How well do first-principles methods describe K2(HCO3)F·H2O (P21/m)?

Volume
- lab: 12.69 Å³/atom (173 K, diffraction)
- calculated, r2SCAN+rVV10: 12.32 Å³/atom
- calculated, r²SCAN: 12.67 Å³/atom